First-principles data

DFT-PBEsol predicts that Cs3BrI2 (C2/m, #12) (+1% isotropic strain within the (010) plane) has an electron effective mass of 0.28 m_e.
SevenNet-0+D3(BJ) (machine-learned potential) predicts that HfZrTi2Se8 (Cmm2, #35) has a ΔH_f of -1.10 eV/atom.
DFT-PBEsol predicts that Zn2SeTe (P3m1, #156) has a theoretical bandgap energy of 0.36 eV. In experiments on ZnSe0.5Te0.5 (alloy, F-43m), the band gap is 2.12 eV.
DFT (LDA) gives WVO4 (Cmmm, #65) a total magnetic moment per atom of 0.27 μB/atom.
DFT-PBEsol gives HfSi5N8 (Pm, #6) an electron effective mass of 0.91 m_e.
Stillinger-Weber (force field) predicts that CdHgS2 (P-4m2, #115) (under uniaxial strain of +1% in the [110] direction) has a lowest Γ-point phonon frequency excluding acoustic modes (imaginary reported as negative) of 102.2 cm^-1.
SevenNet-l3i5 (machine-learned potential) predicts that HfTi4N5 (R-3m) has a B_0 of 277 GPa.
hybrid DFT (HSE06) predicts that lithium indium diselenide (LiInSe2) (P3m1, #156) has a theoretical bandgap energy of 0.91 eV. Experimentally, LiInSe2 (Pna21) has a band gap of 2.86 eV.
DFT-PBE predicts that HfTi3O8 (C2/m, #12) (remark: doubtful) has an electron effective mass of 0.97 m_e.
SevenNet-l3i5+D3(BJ) (machine-learned potential) predicts that B1 zinc oxide (under uniaxial strain of -1% in the [110] direction) (remark: without LO-TO splitting) has an ω_max(Γ) of 235 cm^-1. Experiment gives ZnO (P63mc) a highest zone-centre phonon of 552 cm⁻¹ (the silent B1 mode, at 10 K, by inelastic neutron scattering, on a single crystal).
PBE+U predicts that LuEu4Mo2B7 (Cmmm, #65) has a total magnetic moment per atom of 2.02 μB/atom.
DFT-PBEsol gives Cd2SeTe (R3m, #160) a theoretical bandgap energy of 0.17 eV.
DFT (r2SCAN) gives Co2SO5 (C2) a maximum site-projected spin moment of 2.670 μB.
rev-vdW-DF2 gives CaSn2ZnSe4 (P4mm, #99) (under 2 GPa) an atomic volume of 24.5 Å3/atom.
SCAN gives B2 AgCd a D(E) averaged from about 0.2 eV below to about 0.2 eV above E_F of 0.246 states/eV per atom, an average v_F of 15.71 10⁵ m/s, a Voigt–Reuss–Hill shear modulus of 17.65 GPa, a modulus of elasticity (Hill average) of 49.83 GPa, a C11 of 94.77 GPa and a C12 of 93.53 GPa.
HSE03+SOC predicts that copper scandium oxide (CuScO2) (R-3m, #166) (constrained to the CuInO2 lattice) has a theoretical bandgap energy of 3.43 eV. In experiments on unstrained CuScO2 (3-layer polytype, R-3m), the optical gap is 3.88 eV (powder, UV-vis absorption spectra).